DFT results

When monoclinic AlB₂N₃ in Cm (+3.6% shear strain between [010] and [100]) is calculated with rev-vdW-DF2, the avg. NN distance r_NN is 1.543 Å, the shortest B nearest-neighbour distance is 1.480 Å and the longest B bond length in the first coordination shell is 1.493 Å.

We ran DFT (LDA) on Al2AsSb in P3m1 and found that its ΔE_f is -0.27 eV atom⁻¹.

When orthorhombic Cd₂HgH₆ in Immm is calculated with DFT (LDA), the ΔE_f is 0.42 eV atom⁻¹.

We ran RPBE on orthorhombic Ga₂BP₃ in Imm2 (+3% biaxial strain in the (001) plane, other dimensions held) and found that its calculated minimum direct energy gap is 1.226 eV.

When KScZr2O6 in Amm2 is calculated with SevenNet-0+D3(BJ) (machine-learned potential) (remark: without LO-TO splitting), the highest Γ-point phonon frequency is 788 cm^-1.

We ran LAK on antifluorite Rb2O in Fm-3m and found that its V/N is 26.1 Å³ per atom. As measured, it has a volume of 25.52 Å³/atom (diffraction).

We ran GFN1-xTB (tight binding) on monoclinic GeSi₂N₄ in Pm (-0.8% uniaxial strain along [001]) and found that its electron band mass is 0.86 m_0.

We ran hybrid DFT (HSE06) on rhombohedral ordered In₀.₅AlGa₀.₅O₃ in R3 and found that its calculated band gap is 4.53 eV.

When CuAu-I-type GaAs₀.₅Sb₀.₅ is calculated with PBEsol+D3(BJ)+SOC, the ΔE_f is -0.14 eV atom⁻¹.

When hexagonal VHI in P6₃/mmc (at 4 GPa) is calculated with PET-OMat-S (machine-learned potential), the V/N is 21.3 Å³ per atom.

When tetragonal ordered In₀.₅Ga₀.₂₅Al₀.₂₅P in P-4m2 (+1% biaxial strain in the (001) plane) is calculated with DFT (r2SCAN), the calculated minimum direct energy gap is 1.704 eV.

We ran DFT (LDA) on hexagonal LaRh₃B₂ in P6/mmm and found that its DOS within ~0.2 eV of E_F is 0.548 states/eV per atom.

We ran RPBE on a 2D sheet of CrTaS₄ (remark: not the ground state) and found that its magnetization M is 0.47 μB/atom.

When trigonal GaB₂N₂P in P3m1 (at 15 GPa) is calculated with GW (G0W0 from PBE), the calculated band gap is 1.28 eV.

When trigonal ordered In₀.₅Ga₀.₅Sb₀.₅As₀.₅ in P3m1 is calculated with PBE+D3, the ΔE_f is -0.13 eV atom⁻¹.

We ran DFT (LDA) on β-BiI in C2/m (+3.6% biaxial strain in the (100) plane, other dimensions held) and found that its total energy per atom referenced to zero strain is 13.47 meV/atom and its average in-plane stress (tensile positive) is 1.399 GPa.

We ran DFT-PBEsol on rock-salt strontium oxide in Fm-3m and found that its V/N is 16.8 Å³ per atom. Experimentally, it has a volume of 17.18 Å³/atom (diffraction).

When Ga6AlP3As4 in R3m (-1% biaxial strain in the (0001) plane) is calculated with RPBE, the hole effective mass m_h* harmonically averaged over directions is 0.210 m_0.

When CuAlAsCl in R3m (+2.4% biaxial strain in the (0001) plane, other dimensions held) is calculated with DFT-PBEsol, the electron band mass is 0.18 m_0.

When monoclinic TiMoSi₄ in P2/c is calculated with DFT (r2SCAN), the lattice parameter a is 5.923 Å, the cell parameter along the b axis is 4.663 Å, the cell parameter along the c axis is 5.939 Å, the density is 5.191 g cm⁻³, the avg. NN distance r_NN is 2.501 Å and the cell angle beta (conventional cell) is 92.28 deg.

We ran LDA (VWN) on monoclinic CoAl₂Ni in Cm and found that its DOS within ~0.2 eV of E_F is 0.510 states/eV per atom and its average Fermi velocity is 3.382 10⁵ m/s.

When tetragonal LaYAl₂O₆ in I-42m (-3% uniaxial strain along [001]) is calculated with DFT (r2SCAN), the total energy per atom referenced to zero strain is 9.635 meV/atom and the σ (uniaxial, tension positive) is -10.00 GPa.

We ran DFT-PBEsol on cubic hafnium oxysulfide in P2₁3 and found that its hole effective mass m_h* harmonically averaged over directions is 0.580 m_0.

We ran DFT-PBE on Zn5S3Se2 in Cm (+2% uniaxial strain along [001]) and found that its V/N is 21.7 Å³ per atom.

We ran DFT-PBE on trigonal In₆SbAs₂P₃ in P31m and found that its V/N is 29.0 Å³ per atom.

We ran rev-vdW-DF2 on a 2D sheet of gallium selenide and found that its ionization energy is 5.88 eV.

When In2SbAs in P-4m2 (+1.5% uniaxial strain along [001]) is calculated with RPBE, the calculated band gap is 0.00 eV. When InAs0.50Sb0.50 (alloy, zinc blende, F-43m) is measured, the band gap is 0.11 eV (film, 5 K, magneto-infrared transmission).

When B20 nickel monosilicide in P2₁3 (-1.5% uniaxial strain along [111]) is calculated with DFT-PBE, the lattice parameter a is 4.511 Å, the density is 6.279 g cm⁻³, the avg. NN distance r_NN is 2.363 Å, the shortest Si nearest-neighbour distance is 2.341 Å, the longest Si bond length in the first coordination shell is 2.453 Å and the mean lateral strain ε_lat is 0.514 %. When unstrained NiSi (B31 (MnP type), Pnma) is measured, the density is 5.86 g/cm³.

We ran DFT-PBEsol on a 2D sheet of ZrSnS₄ and found that its lattice parameter a is 3.629 Å, its cell parameter along the b axis is 6.374 Å, its avg. NN distance r_NN is 2.546 Å, its distance between the outermost atomic planes is 2.929 Å, its shortest Zr nearest-neighbour distance is 2.543 Å and its longest Zr bond length in the first coordination shell is 2.605 Å.

When hexagonal VReS₂Te₂ in P-6m2 (-0.75% biaxial strain in the (0001) plane) is calculated with r²SCAN+rVV10, the DOS within ~0.2 eV of E_F is 0.493 states/eV per atom.

We ran DFT-PBE on orthorhombic HoMnIn₄ in Pmma and found that its lattice parameter a is 8.644 Å, its cell parameter along the b axis is 4.288 Å and its cell parameter along the c axis is 7.481 Å.

We ran DFT-PBE on trigonal Y₃Sc₂AlN₆ in P3m1 (-2.4% uniaxial strain along [11-20]) and found that its total energy per atom referenced to zero strain is 6.359 meV/atom and its σ (uniaxial, tension positive) is -6.802 GPa.